PBEsol predicts that Pd2Au3Cu2Si3 (P2/m) has a volume of 15 Å³/atom. PET-OMAD-S (machine-learned potential) predicts that Pb5Ge7 (P3) has a volume of 30 Å³/atom. PBEsol gives In5GaNAs5 (P3m1) a volume of 25 Å³/atom. SevenNet-0 (machine-learned potential) gives AgNiAsCl (R3m) (remark: doubtful: it relaxed to a cell whose proportions differ from the given one's by over 8%) a volume of 18 Å³/atom. PET-OMat-S (machine-learned potential) predicts that LaAuIn (P-62m) has a volume of 26 Å³/atom. When it is measured, the volume is 24.79 Å³/atom (diffraction). PBE gives RuNiAl3 (I4mm) (-1% biaxial strain in the (110) plane) a volume of 13 Å³/atom. PET-OMat-S (machine-learned potential) gives ZrTiS4 (R-3m) a volume of 18 Å³/atom. PBEsol predicts that LaAgO2 (R-3m) (at 2.5 GPa) has a volume of 18 Å³/atom. r2SCAN predicts that alumina (Al2O3) (Pna2_1) (+1.2% biaxial strain in the (010) plane) has a volume of 9 Å³/atom. As measured, unstrained Al2O3 (Pna21) has a volume of 8.97 Å³/atom (diffraction). PBEsol predicts that CsLiO (Cmcm) (remark: doubtful) has a volume of 25 Å³/atom. PBEsol predicts that B32 lithium aluminide (+0.75% biaxial strain in the (001) plane) has a volume of 16 Å³/atom. GFN1-xTB (tight binding) gives InGa2N3 (P63mc) (-1% biaxial strain in the (0001) plane) a volume of 14 Å³/atom.